* Ga2CS (space group R3m), neutral Ga vacancy (4-fold site), 28-atom cell: SCAN (remark: doubtful: the moment doesn't fit the electron count, so bands are partly filled on this k-mesh) net spin moment of the cell 1.123 μB, largest spin moment on one atom 0.293 μB
* NaLuS2 (space group R-3m), Bi substituting for S, 1 in 14: DFT (r2SCAN) net spin moment of the cell 1 μB, largest spin moment on one atom 0.326 μB
* WSe₂, neutral tungsten-on-selenium antisite defect in a sheet, 36-atom supercell: hybrid DFT (HSE06) computed gap between filled and empty levels 0.692 eV, largest spin moment on one atom 1.546 μB
* ordered Ga₀.₇₅Al₀.₂₅As(010) slab (space group Cm), film 8.1 angstroms in thickness: HSE06@PBE computed smallest direct gap 2.137 eV [expt.: Ga0.75Al0.25As (alloy, F-43m): band gap = 1.81 eV (film, 300 K, direct, reflectivity)]
* K3NaTeSeO8 (space group P3m1): DFT (PBEsol) volume 16.7 Å³/atom
* ordered Ge₀.₅SiSn₀.₅C (space group P3m1), neutral silicon monovacancy (next to 4 Ge), 36-atom supercell: DFT (PBE) density of states within about 0.4 eV of the Fermi level 0.115 states/eV per atom
* WC-type NbN(112̄0) slab (space group P6̄m2), film 10.3 angstroms in thickness: DFT (PBE) density of states within about 0.2 eV of the Fermi level 0.468 states/eV per atom
* tetragonal WSi2 (space group I4/mmm), (100) surface, 9.7 Å film: DFT (PBE) work function 4.91 eV [expt.: WSi2 (I4/mmm): work function = 4.62 eV]
* NbMn, (010) film, about 11 Å thick ({110} on the underlying cubic axes), with V for the outermost Mn: DFT (PBE) density of states within about 0.2 eV of the Fermi level 1.113 states/eV per atom, spin polarisation near the Fermi level 19.23 %, largest spin moment on one atom 1.810 μB
* wurtzite ZnO (space group P63mc), (10-10) surface, 5.6 Å film: DFT (PBEsol) ionization potential 5.85 eV [expt.: ionisation energy = 7.82 eV ((10-10) face)]
* SrZn2As2 (space group P-3m1): DFT (PBE) volume 22.9 Å³/atom
* Mg5S4Te (space group R-3m), neutral Cu interstitial, 30-atom cell, from the pure elements: PET-MAD-S 1.6 (machine-learned potential) formation energy 1.47 eV
* ordered InGa₀.₅Al₀.₅S₃ (space group R3): DFT (r2SCAN) volume 19.9 Å³/atom
* ordered Al₀.₅In₀.₅GaCuO₄ (space group Pm): DFT (PBE) magnetic moment 0.14 μB/atom
* vacancy-ordered double perovskite Rb₂SnBr₆ (space group Fm3̄m): PBE0@PBE computed smallest direct gap 3.051 eV
* OsCoSb₄(110) slab (space group P2/m), film 5.6 angstroms in thickness: DFT (PBE) computed band gap 0.00 eV
* InSb₃Te₆, bismuth substitutional on tellurium (site 5 of 6) in a sheet, 1 out of 12: DFT (LDA) computed widest gap near the Fermi level 0.208 eV, computed gap between filled and empty levels 0.000 eV
* Lu₂Si₂O₇(110) slab (space group C2/m), film 10.6 angstroms in thickness: PW91 ionization potential 6.55 eV
* AuAgSn₂, (101̄0) surface slab, thickness ~7 Å, Pb replacing the outermost Sn atoms: DFT (LDA) mean distance to the nearest neighbour 2.755 Å, height between the outermost atoms 6.125 Å, distance from a replaced site to the nearest atom of the rest of the film 2.825 Å
* Bi2Te2Se, sheet, under -1% of biaxial strain in its plane: hybrid DFT (HSE06) electron affinity 4.23 eV
* ordered Ge₀.₅Si₀.₅O₂(001) slab (space group P4̄2₁m), film 16.7 angstroms in thickness: DFT (r2SCAN) computed smallest direct gap 1.478 eV
* Mg₂Ti₃SnO₁₀ (space group Cm): rigid-ion Morse (force field) volume 12.0 Å³/atom
* L10 NiFe(101) slab, film 8.2 angstroms in thickness: DFT (PBE) surface energy 2.16 J/m2
* BiSbSe₂Te (space group P2/m), 2D form, 1 ML: PBE+D3(BJ) formation energy -0.18 eV/atom
* Hf3ZrS8 (space group C2/m), neutral Hf vacancy (site 2 of 2), 24-atom cell: PBE+D3(BJ) mean outward shift of the defect site's first shell of neighbours -0.028 Å, largest shift of a host atom 0.072 Å
* GaAlB2N4 (space group P3m1), (11-20) surface, 7.2 Å film: DFT (PBE) mean distance to the nearest neighbour 1.604 Å, distance between the film's outermost nuclei 6.115 Å, shortest distance between two atoms 1.433 Å
* V2WTi (space group Fm-3m), (110) surface, 8.7 Å film: DFT (PBE) (remark: doubtful: it includes the strain energy of another functional's geometry) surface energy 2.33 J/m2
* KSb₂ (space group C2/m), strontium substitutional on potassium, x_Sr = 8.33%: DFT (r2SCAN) lattice constant a 13.34 Å, lattice constant b 4.202 Å, lattice constant c 8.485 Å, mean distance from the doped site to its 11 nearest neighbours 3.830 Å, change in volume per atom -1.198 %
* ordered W₀.₂₅Mo₀.₇₅Se₀.₅Te₁.₅, neutral tungsten-on-tellurium antisite defect (site 3 of 6) in a sheet, 24-atom supercell, referenced to the pure elements: DFT (r2SCAN) (remark: doubtful: it includes the strain energy of another functional's geometry) formation energy 3.87 eV
* LaIn (space group I4/mmm): PET-OMat-S (machine-learned potential) formation energy -0.53 eV/atom
* cubic BaCl₂(110) slab, film 12.9 angstroms in thickness: PBEsol+D3(BJ) surface energy 0.49 J/m2
* ordered Hf₀.₅Zr₀.₅S₂ (space group C2/m): HSE06@PBE computed band gap 1.89 eV